* CsGa(SeO4)2 (space group C2/m): r2SCAN meta-GGA average volume per atom 16.3 Å^3/atom
* NiPdCuAl (space group F-43m): r2SCAN meta-GGA average volume per atom 12.5 Å^3/atom
* Ti3Si (space group Pmmn): r2SCAN meta-GGA average volume per atom 15.4 Å^3/atom
* Ba3Y2UO9 (space group P-3m1): r2SCAN meta-GGA average volume per atom 16.6 Å^3/atom
* Ca2Ir4GaSi3 (space group P-4m2): r2SCAN meta-GGA average volume per atom 17.0 Å^3/atom
* Cm2SeS (space group R-3m): r2SCAN meta-GGA average volume per atom 23.8 Å^3/atom
* K2CoBr2F2 (space group C2/m): r²SCAN+U average volume per atom 22.7 Å^3/atom
* BaSc2Bi2 (space group I4/mmm): r²SCAN+rVV10 average volume per atom 32.5 Å^3/atom
* RbNaZrO3 (space group C2/c): r2SCAN meta-GGA average volume per atom 16.8 Å^3/atom
* ZrNi4Pt (space group F-43m): r2SCAN meta-GGA average volume per atom 12.7 Å^3/atom
* KCa2PuO6 (space group R3): r2SCAN meta-GGA average volume per atom 15.7 Å^3/atom
* Cs5GaBr6 (space group C2/m): r²SCAN+rVV10 average volume per atom 43.8 Å^3/atom
* NiRuGe2 (space group Pmc2_1): r2SCAN meta-GGA average volume per atom 14.0 Å^3/atom
* BaPu2F8 (space group P-1): r2SCAN meta-GGA average volume per atom 15.4 Å^3/atom
* Ca5Al2Si2N8 (space group Pbcn): r2SCAN meta-GGA average volume per atom 12.9 Å^3/atom
* Sc5Pd2Bi (space group I4/mcm): r2SCAN meta-GGA average volume per atom 21.6 Å^3/atom
* Fe4O5F3 (space group Pc): r²SCAN+U average volume per atom 10.7 Å^3/atom
* Zr2Mn (space group P-3m1): r2SCAN meta-GGA average volume per atom 20.3 Å^3/atom
* MgMn6GaGe5 (space group Cm): r2SCAN meta-GGA average volume per atom 15.1 Å^3/atom
* SrRhBi2 (space group Immm): r²SCAN+rVV10 average volume per atom 27.1 Å^3/atom
* CsBiCrCl6 (space group C2): r²SCAN+U+rVV10 average volume per atom 34.0 Å^3/atom
* Sr2PtCu (space group P21/m): r2SCAN meta-GGA average volume per atom 27.1 Å^3/atom
* Cs3Sr2CeO6 (space group C2/m): r2SCAN meta-GGA average volume per atom 20.5 Å^3/atom
* K2ScSi4O10F (space group I4/m): r2SCAN meta-GGA average volume per atom 14.3 Å^3/atom; vs expt.: volume = 14.24 Å³/atom (diffraction)
* TlFeCr2O8 (space group C2/m): r²SCAN+U average volume per atom 15.6 Å^3/atom
* Pr2O2BrCl (space group P4mm): r2SCAN meta-GGA average volume per atom 20.2 Å^3/atom
* Sc6InP2Se3 (space group C2/m): r2SCAN meta-GGA average volume per atom 20.7 Å^3/atom
* C2H6CuISe (space group P2_1/c): r²SCAN+rVV10 average volume per atom 13.2 Å^3/atom
* Li3Fe2HP4O14 (space group P-1): r²SCAN+U average volume per atom 11.4 Å^3/atom
* NaCl-type thulium mononitride: r2SCAN meta-GGA average volume per atom 13.7 Å^3/atom; vs expt.: volume = 13.90 Å³/atom (diffraction)
* Ni3Ga2Al (space group P4/mmm): r2SCAN meta-GGA average volume per atom 11.8 Å^3/atom
* Nb3SeI3Cl4 (space group P3m1): r²SCAN+rVV10 average volume per atom 26.6 Å^3/atom